{"compound": "Y3PbC", "space_group": "Pm-3m", "method": "DFT (PBE)", "DOS near EF (about ±0.2 eV) [states/eV per atom]": 0.468, "modulus of rigidity (Hill average) [GPa]": 59.27, "polycrystalline Young's modulus (Hill) [GPa]": 141.8, "elastic stiffness coefficient c11 [GPa]": 168.1, "elastic stiffness coefficient c12 [GPa]": 32.73, "elastic stiffness coefficient c44 [GPa]": 54.23}
{"compound": "B₄CdSn", "space_group": "Pmmm, #47", "method": "r2SCAN+rVV10", "DOS near EF (about ±0.2 eV) [states/eV per atom]": 0.256}
{"compound": "CuCd4As3", "space_group": "P-6m2", "system": "at 3 GPa", "method": "PBE+D3(BJ)", "DOS near EF (about ±0.2 eV) [states/eV per atom]": 0.316}
{"compound": "B31 nickel monosilicide", "system": "external pressure of 10 GPa", "method": "DFT (PBEsol)", "DOS near EF (about ±0.2 eV) [states/eV per atom]": 0.232}
{"compound": "C₂Re₅ScSn₂", "space_group": "I4/mmm, #139", "method": "DFT (PBEsol)", "DOS near EF (about ±0.2 eV) [states/eV per atom]": 0.874}
{"compound": "molybdenum (Mo)", "space_group": "Im3̄m, #229", "method": "r2SCAN+rVV10", "DOS near EF (about ±0.2 eV) [states/eV per atom]": 0.566, "mean magnitude of the group velocity on the Fermi surface [10⁵ m/s]": 8.359, "modulus of rigidity (Hill average) [GPa]": 131.3, "polycrystalline Young's modulus (Hill) [GPa]": 340.2, "elastic stiffness coefficient c11 [GPa]": 501.8, "elastic stiffness coefficient c12 [GPa]": 164.8, "measured": "shear modulus 125 GPa (bcc, polycrystal), Young's modulus 324 GPa (bcc), C11 460 GPa (single crystal, 293 K, ultrasonic), C12 163 GPa (body-centered cubic, quoted earlier experiment)"}
{"compound": "palladium monosilicide (PdSi)", "space_group": "P2₁3, #198", "method": "DFT (PBE)", "DOS near EF (about ±0.2 eV) [states/eV per atom]": 0.331, "modulus of rigidity (Hill average) [GPa]": 24.21, "polycrystalline Young's modulus (Hill) [GPa]": 68.91, "elastic stiffness coefficient c11 [GPa]": 167.1, "elastic stiffness coefficient c12 [GPa]": 140.2, "elastic stiffness coefficient c44 [GPa]": 35.89}
{"compound": "KCdI3", "space_group": "Pm-3m", "method": "DFT-LDA", "DOS near EF (about ±0.2 eV) [states/eV per atom]": 0.406}
{"compound": "AlAsGaN", "space_group": "P3m1, #156", "method": "revPBE", "DOS near EF (about ±0.2 eV) [states/eV per atom]": 0.079}
{"compound": "CrLa₂O₄", "space_group": "I4/mmm, #139", "method": "DFT (PBE)", "DOS near EF (about ±0.2 eV) [states/eV per atom]": 0.395, "maximum local spin moment [Bohr magnetons]": 2.296}
{"compound": "rock-salt TiN", "space_group": "Fm-3m", "method": "DFT (r2SCAN)", "DOS near EF (about ±0.2 eV) [states/eV per atom]": 0.407, "mean magnitude of the group velocity on the Fermi surface [10⁵ m/s]": 7.295}
{"compound": "BiFeO₆Pb₂", "space_group": "Fm3̄m, #225", "system": "external pressure of 5 GPa", "method": "PW91", "remark": "not the ground state", "DOS near EF (about ±0.2 eV) [states/eV per atom]": 0.232, "spin polarization P close to the Fermi level [%]": -79.27, "maximum local spin moment [Bohr magnetons]": 2.316}
{"compound": "Ir₂NbZr", "space_group": "Amm2, #38", "method": "DFT-LDA", "DOS near EF (about ±0.2 eV) [states/eV per atom]": 0.667, "mean magnitude of the group velocity on the Fermi surface [10⁵ m/s]": 3.790}
{"compound": "S₅TaV", "space_group": "I4mm, #107", "system": "external pressure of 0.5 GPa", "method": "DFT (PBE)", "DOS near EF (about ±0.2 eV) [states/eV per atom]": 0.593}
{"compound": "HfW", "space_group": "R-3m", "method": "DFT (PBE)", "DOS near EF (about ±0.2 eV) [states/eV per atom]": 1.330, "mean magnitude of the group velocity on the Fermi surface [10⁵ m/s]": 4.586}
{"compound": "NbO₆Sr₂Ti", "space_group": "P4/mmm, #123", "method": "DFT (r2SCAN)", "DOS near EF (about ±0.2 eV) [states/eV per atom]": 0.219}
{"compound": "K2WF4Cl2", "space_group": "P4/mmm", "method": "DFT (PBE)", "DOS near EF (about ±0.2 eV) [states/eV per atom]": 0.911}
{"compound": "Ba₂CdGeO₅", "space_group": "Pmm2, #25", "method": "PBEsol+D3(BJ)", "DOS near EF (about ±0.2 eV) [states/eV per atom]": 0.150}
{"compound": "Ga₂RhRu", "space_group": "P4/mmm, #123", "method": "DFT (PBE)", "DOS near EF (about ±0.2 eV) [states/eV per atom]": 0.376, "mean magnitude of the group velocity on the Fermi surface [10⁵ m/s]": 5.722}
{"compound": "CdIr₄", "space_group": "R3̄m, #166", "system": "+1.5% (0001) biaxial strain, out-of-plane dimension fixed", "method": "LAK", "DOS near EF (about ±0.2 eV) [states/eV per atom]": 0.896}
{"compound": "Nb2Co3Ag", "space_group": "R-3m", "system": "-1% uniaxial strain along [1-100]", "method": "DFT (PBE)", "DOS near EF (about ±0.2 eV) [states/eV per atom]": 1.552, "spin polarization P close to the Fermi level [%]": -19.24, "maximum local spin moment [Bohr magnetons]": 1.347, "strain-induced change in total energy [meV per atom]": 0.919, "uniaxial tensile stress (negative in compression) [GPa]": -1.995}
{"compound": "CaHfP₄Pd₄", "space_group": "C2/m, #12", "method": "DFT (PBEsol)", "DOS near EF (about ±0.2 eV) [states/eV per atom]": 0.298}
{"compound": "Fe", "space_group": "Fm-3m", "method": "TPSS", "DOS near EF (about ±0.2 eV) [states/eV per atom]": 1.536, "mean magnitude of the group velocity on the Fermi surface [10⁵ m/s]": 3.912}
{"compound": "Tl2NiZrTe4", "space_group": "I-42m", "method": "DFT (PBEsol)", "DOS near EF (about ±0.2 eV) [states/eV per atom]": 0.893, "spin polarization P close to the Fermi level [%]": -16.78, "maximum local spin moment [Bohr magnetons]": 0.555}